Simulation summary

According to PBEsol, Zr4CdAlC2 (P-6m2) has an electronic density of states near the Fermi level (within about 0.2 eV) of 0.591 states/eV per atom.
At the PBE level, SnC (P63/mmc) (on the lattice of TiC) shows an electronic density of states near the Fermi level (within about 0.2 eV) of 0.158 states/eV per atom and an average electron speed at the Fermi level of 5.296 10⁵ m/s.
At the PBEsol level, YPtAl (P-62m) (on the lattice of YPtIn) shows an electronic density of states near the Fermi level (within about 0.2 eV) of 0.717 states/eV per atom.
According to PBE, Pt (Fm-3m) has an electronic density of states near the Fermi level (within about 0.2 eV) of 1.901 states/eV per atom, an average electron speed at the Fermi level of 4.000 10⁵ m/s, a VRH shear modulus G of 51.43 GPa, an isotropic Young's modulus in the Voigt–Reuss–Hill (VRH) scheme of 144.1 GPa, a stiffness matrix element C11 of 284.7 GPa and a stiffness matrix element C12 of 222.0 GPa. Measurements on it find a shear modulus of 63.7 GPa (single crystal, 300 K, inelastic X-ray scattering), a Young's modulus of 173 GPa (fcc, 293 K), a C11 of 346.7 GPa (cubic, single crystal) and a C12 of 250.7 GPa (single crystal, 300 K).
At the PBEsol level, Si2VMo2N5 (R3m) (-0.75% uniaxial strain along [0001]) shows an electronic density of states near the Fermi level (within about 0.2 eV) of 0.454 states/eV per atom, an energy difference ΔE with respect to the unstrained lattice of 0.908 meV atom⁻¹ and a uniaxial stress σ (positive in tension) of -4.378 GPa.
At the PBEsol level, hcp Li (P63/mmc) shows an electronic density of states near the Fermi level (within about 0.2 eV) of 0.492 states/eV per atom and an average electron speed at the Fermi level of 7.659 10⁵ m/s.
At the PBE+D3(BJ) level, ordered GaSb₀.₇₅As₀.₂₅ (P-43m) (-2% uniaxial strain along [001]) shows an electronic density of states near the Fermi level (within about 0.2 eV) of 0.020 states/eV per atom.
At the LAK level, InBAsSb (Pmm2) (at 3 GPa) shows an electronic density of states near the Fermi level (within about 0.2 eV) of 0.311 states/eV per atom and an average electron speed at the Fermi level of 7.621 10⁵ m/s.
According to PBE+D3(BJ), TaSe2 (P63/mmc) has an electronic density of states near the Fermi level (within about 0.2 eV) of 0.812 states/eV per atom.
According to PBEsol, AsNbS₄ (Cm) has an electronic density of states near the Fermi level (within about 0.2 eV) of 0.131 states/eV per atom.
At the PBEsol level, PtNi₂Sn (Fm-3m) shows an electronic density of states near the Fermi level (within about 0.2 eV) of 0.583 states/eV per atom and an average electron speed at the Fermi level of 5.739 10⁵ m/s.
At the AM05 level, HfVSi₂ (Pmn2₁) shows an electronic density of states near the Fermi level (within about 0.2 eV) of 0.642 states/eV per atom.
At the GFN1-xTB (tight binding) level, SiC (Cm) shows an electronic density of states near the Fermi level (within about 0.2 eV) of 0.116 states/eV per atom.
At the LDA level, Ge₂BiGaTe₅ (P3m1) (+3% uniaxial strain along [1-100], other dimensions held) (remark: doubtful: the cells may differ in a second way, such as a distortion that only some of them made, so their differences needn't come from the stated change) shows an electronic density of states near the Fermi level (within about 0.2 eV) of 0.357 states/eV per atom.
At the PBEsol level, Zn₃Au₃Si₂ (Pmmm) (at 8 GPa) (remark: doubtful: the k-mesh, or the interpolation on it, may be too coarse) shows an electronic density of states near the Fermi level (within about 0.2 eV) of 0.331 states/eV per atom.
At the r²SCAN level, CoRuAl (F-43m) shows an electronic density of states near the Fermi level (within about 0.2 eV) of 0.700 states/eV per atom, an electron spin polarization in an energy window around EF of -47.01 % and a largest local magnetic moment (spin contribution) of 2.010 μB.
According to r²SCAN+rVV10, Fe₇Co (P-6m2) has an electronic density of states near the Fermi level (within about 0.2 eV) of 1.030 states/eV per atom, an electron spin polarization in an energy window around EF of -75.47 % and a largest local magnetic moment (spin contribution) of 2.570 μB.
According to LDA, zinc-blende Sn₀.₅Ge₀.₅ (+3% biaxial strain in the (001) plane, other dimensions held) has an electronic density of states near the Fermi level (within about 0.2 eV) of 0.043 states/eV per atom, an energy difference ΔE with respect to the unstrained lattice of 18.47 meV atom⁻¹ and a mean biaxial stress (tension positive) of 3.308 GPa.
According to revPBE, MoGa₄ (Immm) (remark: doubtful) has an electronic density of states near the Fermi level (within about 0.2 eV) of 0.232 states/eV per atom.
According to r²SCAN, TiTaCo₆ (P4/mmm) has an electronic density of states near the Fermi level (within about 0.2 eV) of 0.797 states/eV per atom.
At the LDA level, zinc-blende cobalt mononitride (-3.6% uniaxial strain along [111]) shows an electronic density of states near the Fermi level (within about 0.2 eV) of 0.681 states/eV per atom, an average electron speed at the Fermi level of 5.079 10⁵ m/s, an energy difference ΔE with respect to the unstrained lattice of 7.512 meV atom⁻¹ and a uniaxial stress σ (positive in tension) of -7.276 GPa.
At the PBEsol level, a sheet of NbWS₂Se₂ shows an electronic density of states near the Fermi level (within about 0.2 eV) of 0.529 states/eV per atom.
According to PBEsol, MgLu (Pm-3m) (on the lattice of MgLa) has an electronic density of states near the Fermi level (within about 0.2 eV) of 1.133 states/eV per atom, an average electron speed at the Fermi level of 4.081 10⁵ m/s, a free-carrier plasma energy averaged over all directions of 4.587 eV and a ⟨ρλ⟩ (orientational average) of 12.49 10⁻¹⁶ Ω m².
At the PBE level, Hf₂BO (R-3m) (on the lattice of Hf2CO) shows an electronic density of states near the Fermi level (within about 0.2 eV) of 0.290 states/eV per atom and an average electron speed at the Fermi level of 6.775 10⁵ m/s.